Computed values

Formula & Symmetry & System & Theory & Remark & Result & experiment \\
\hline
CuAl & P2/m & - & DFT-PBEsol & - & density of states within about 0.4 eV of the Fermi level 0.269 states/eV per atom & - \\
Sr$_4$Mn$_4$Sn$_3$Ge & I4mm & - & PET-OMat-S (machine-learned potential) & not the ground state & shear modulus (Hill average) 21.82 GPa; Young's modulus (Hill average) 54.08 GPa; highest zone-centre vibration of the computed cell 180.1 cm⁻¹; Poisson's ratio (Hill average) 0.239; longitudinal speed of sound in a polycrystal 3.560 km/s; transverse speed of sound in a polycrystal 2.084 km/s & - \\
Ca$_3$AgIn$_2$ & P4/mmm & - & HSEsol & - & calculated band gap 0.0 eV & - \\
HfNbTi$_2$C$_4$ & Pmm2 & - & r2SCAN+SOC & - & volume 11 Å³ per atom & - \\
KRhS$_2$ & R-3m & - & DFT-r2SCAN & - & volume 24 Å³ per atom & - \\
Zn$_7$SeTe$_6$ & R3m & - & Stillinger-Weber (force field) & - & volume 28 Å³ per atom & - \\
beta-PbO2 & P42/mnm & +1.5% biaxial strain in the (110) plane & PET-MAD-S 1.6+D3(BJ) (machine-learned potential) & - & volume 14 Å³ per atom & unstrained PbO2 (P42/mnm): volume = 13.87 Å³/atom (diffraction) \\
In$_2$Al$_2$N$_3$As & Pmm2 & - & DFT-HSE06 & - & volume 15 Å³ per atom & - \\
CaCu$_4$Cd & F-43m & - & DFT-PBEsol & - & density of states within about 0.2 eV of the Fermi level 0.586 states/eV per atom; shear modulus (Hill average) 39.17 GPa; Young's modulus (Hill average) 103.7 GPa; elastic constant C11 142.0 GPa; elastic constant C12 75.82 GPa; elastic constant C44 43.85 GPa & - \\
V6NbMo & Amm2 & - & MACE-MPA-0 (machine-learned potential) & - & formation energy 0.0 eV per atom & - \\
Rh5Pt & P4/mmm & on the lattice of Pd5Pt & DFT-r2SCAN & - & mean distance to the nearest neighbour 2.735 Å; mean distance from the Rh site to its 12 nearest neighbours 2.759 Å & - \\
LaPdGa & C2/m & - & DFT-r2SCAN & - & mean distance from the Pd site to its 10 nearest neighbours 3.046 Å & - \\